First-principles data

- Yb2PtS4 (space group Cmmm): DFT-r2SCAN atomic volume 23 Å^3/atom
- CLuMoS (space group #186): DFT-PBE modulus of elasticity in shear 101 GPa, Young's modulus E 251 GPa
- GaInLi2Te4 (space group #82): r²SCAN+rVV10 theoretical density 4.74 g/cm3, atomisation energy per atom 3.10 eV/atom
- CoWN2 (space group P63/mmc): DFT-r2SCAN bulk modulus K 288 GPa
- N2WZn (space group #194): DFT-r2SCAN bulk modulus K 289 GPa
- LaO6TeV (space group #4), non-spin-polarized: r²SCAN+rVV10 bulk modulus K 63 GPa
- lithium tetrahydroberyllate (space group #88): DFT-r2SCAN calculated direct band gap 5.16 eV
- Cl6NbRb2V (space group #164): r²SCAN+U+rVV10 theoretical density 3.42 g/cm3, decomposition energy ΔEd (compound minus competing phases) 74 meV per atom
- CsFeO2 (space group C2/c): r²SCAN+rVV10 theoretical density 4.59 g/cm3, atomisation energy per atom 4.55 eV/atom
- dolomite (calcium magnesium carbonate): DFT-r2SCAN calculated band-gap energy 5.9 eV
- Mg2Zr (space group I4/mmm): DFT-r2SCAN (remark: the magnetic order is undecided) largest local moment 0.52 μ_B, magnitude of the spin polarization at the Fermi level 10 %
- Ge2SSe (space group #26): HSEsol calculated direct band gap 1.53 eV, theoretical density 4.99 g/cm3; vs experimental value: Ge2SSe (alloy, Pnma): smallest direct gap 1.38 eV (polarised absorption and photoreflectance)
- AgCuTe2Tl2 (space group #31): DFT-r2SCAN net spin moment 0.0 Bohr magnetons per atom
- BKOS (space group #36): DFT-HSE06 calculated band-gap energy 4.1 eV
- chalcopyrite ZnSiP2 (space group I-42d): DFT-HSE06 formation enthalpy -0.4 eV/atom; vs experimental value: formation enthalpy -123.9 kJ/mol
- FeO6RhSr2 (space group #123): DFT-r2SCAN atomic volume 12 Å^3/atom
- BiCsO6Te (space group #149): DFT-HSE06 calculated band-gap energy 3.0 eV
- F2Fe2O4Si (space group #5): DFT-PBE theoretical density 2.49 g/cm3, decomposition energy ΔEd (compound minus competing phases) 127 meV per atom, atomisation energy per atom 5.18 eV/atom
- F4RbTi (space group #51): r²SCAN+rVV10 atomic volume 16 Å^3/atom
- Yb4ScAlSi4 (space group P4/m): DFT-r2SCAN net spin moment 0.2 Bohr magnetons per atom
- LiFeSe2 (space group P3m1): DFT-r2SCAN formation enthalpy -0.7 eV/atom
- aluminum tantalate (space group #12): PET-OMAD isochore slope dP/dT at 300 K computed with a machine-learned force field 1.91 MPa/K
- copper germanium selenide (space group #9), non-spin-polarized: DFT-r2SCAN theoretical density 5.61 g/cm3, atomisation energy per atom 3.50 eV/atom; vs experimental value: Cu2GeSe3 (Imm2): density 5.57 g/cm³
- Ge2Mn5Na2O10 (space group #5): r²SCAN+U formation enthalpy -1.9 eV/atom